DFT results

Compound & Space group & Case & Functional & Remark & Result & measured \\
\hline
MoSi2-type OsAl2 (001) & - & 16.6-Å-thick slab & PBEsol & - & work function Φ 3.29 eV & - \\
Ta2WMo6 & C2/m & - & r2SCAN & - & V/N 16.1 A^3/atom & - \\
chalcopyrite CdSnAs2 & I-42d & - & HSE06 & - & computed largest energy gap near the Fermi level 0.345 eV; computed HOMO-LUMO gap 0.345 eV & band gap = 0.26 eV \\
MgWRh6 & P4/mmm & - & HSE06 & - & near-Fermi-level density of states (DOS, window half-width ≈ 0.4 eV) 0.525 states/eV per atom & - \\
Ti2Pd2Ni2InAl & P-4m2 & Fe substituting for Pd, 1 in 8 & SG4 & - & near-Fermi-level density of states (DOS, window half-width ≈ 0.4 eV) 0.780 states/eV per atom & - \\
Mn5Te6 & R-3 & - & HSE06 & doubtful: it relaxed to a cell whose proportions differ from the given one's by over 8% & magnetic moment 2.09 μB/atom & - \\
Nb2RhAu2 & Immm & - & r2SCAN & - & formation energy -0.27 eV/atom & - \\
CaMgCu & P4/nmm & Au dopant on a Cu site (Au_Cu), dopant: Au, 25% & r2SCAN+SOC & - & near-Fermi-level density of states (DOS, window half-width ≈ 0.4 eV) 0.519 states/eV per atom & - \\
HfZrMo4O16 & C2 & - & HSE03 & - & computed band gap 4.12 eV & - \\
SnI2O6F2 & P21 & isolated sheet, 2 ML & r2SCAN+SOC & doubtful & conduction band minimum below the vacuum level 3.49 eV & - \\
wolframite-type NiMoO4 & - & Be dopant on a Ni site (Be_Ni), 1-in-4 replacement & HSE06 & not the ground state; doubtful: it includes the strain energy of another functional's geometry & substitution energy -2.09 eV & - \\
BaNCOI (001) & Pnma & 17.7-Å-thick slab & WC & doubtful: it includes the strain energy of another functional's geometry & E_surf 0.28 J m-2 & - \\
Cs2AgCuBr6 (100) & I4/mmm & 7.4-Å-thick slab & SOGGA & - & valence band maximum below the vacuum level 6.05 eV & - \\
Pt3AuZn4 & P4/mmm & Fe dopant on a Pt site (Fe_Pt) (site 2 of 2), 1-in-12 replacement & PBEsol & - & substitution energy 1.56 eV & - \\
SiSe & Cmc21 & - & LDA & - & harmonic average of the effective mass of holes over crystal directions 1.132 mₑ & - \\
γ′-Pt3Al & - & Si dopant on an Al site (Si_Al), 1-in-8 replacement & r2SCAN+SOC & doubtful: it includes the strain energy of another functional's geometry & substitution energy 1.40 eV & - \\
ordered Hf0.5Zr0.5N & P-6m2 & - & optB88-vdW & doubtful & average Fermi velocity 4.631 10⁵ m/s & - \\
Cs2TlVSe4 & I-42m & - & optPBE-vdW & doubtful: it includes the strain energy of another functional's geometry & formation energy -0.97 eV/atom & - \\
HgAsP & R3m & (11-20) surface, 7.0 Å film & PBEsol & - & E_surf 0.36 J m-2 & - \\
stannite Cu2HgSiTe4 & I-42m & Ga substituting for Cu, 1 in 8 & r2SCAN & doubtful & substitution energy 1.23 eV & - \\
SnGe2Si4 & Imm2 & neutral Ge-on-Sn antisite (next to 2 Ge and 2 Si), 28-atom cell, from the pure elements & HSE06 & doubtful: it includes the strain energy of another functional's geometry & defect formation energy -0.34 eV & - \\
A15 Mo3Ge & Pm-3n & Cu substituting for Ge, 1 in 8 & OFR2 & doubtful: it includes the strain energy of another functional's geometry & substitution energy 0.68 eV & - \\
ScHfPt6 & P4/mmm & neutral vacant Pt site (Va_Pt) (next to 4 Hf and 8 Pt), 32-atom cell, chemical potentials of the pure elements & HSE06 & doubtful: it includes the strain energy of another functional's geometry & defect formation energy 2.42 eV & - \\
K4AgCl5 & I4 & (100) surface, 14.3 Å film & r2SCAN & - & conduction band minimum below the vacuum level 1.74 eV & - \\
CuInGa4O8 & F-43m & neutral vacant Ga site (Va_Ga), 28-atom cell, chemical potentials of the pure elements & MACE-MPA-0 (machine-learned potential) & - & defect formation energy 4.62 eV & - \\
NaNpCO5 & Pmn21 & - & HISS & - & magnetic moment 0.25 μB/atom & - \\
Pd4BiAs3 & Imm2 & (010) surface, 18.0 Å film & r2SCAN & - & average nearest-neighbor distance ⟨d_NN⟩ 2.545 Å; film thickness t from the outermost nuclear positions 17.02 Å; minimum distance between any two atoms 2.448 Å & - \\
BaAl2S4 (100) & I422 & 15.3-Å-thick slab & HSEsol+SOC & - & conduction band minimum below the vacuum level 2.47 eV & - \\
La4AuBr5 (010) & C2/m & 8.1-Å-thick slab & HSE06 & doubtful: it includes the strain energy of another functional's geometry & E_surf 0.51 J m-2 & - \\
LaPd4Ag2 & I4/mmm & - & HSE06 & - & near-Fermi-level density of states (DOS, window half-width ≈ 0.4 eV) 0.295 states/eV per atom & - \\
MnCu4In & P63mc & neutral antisite Mn on the In sublattice (Mn_In), 36-atom simulation cell & r2SCAN & - & near-Fermi-level density of states (DOS, window half-width ≈ 0.4 eV) 0.337 states/eV per atom; spin polarization ratio near the Fermi energy -1.57 %; total spin magnetic moment of the cell 30.28 μ_B; largest local spin magnetic moment μ_spin 4.307 μ_B & - \\
Sr8AuAs5 & I-4 & neutral antisite Au on the As sublattice (Au_As) (site 1 of 2), 28-atom simulation cell & r2SCAN+rVV10 & doubtful & total spin magnetic moment of the cell 2 μ_B & - \\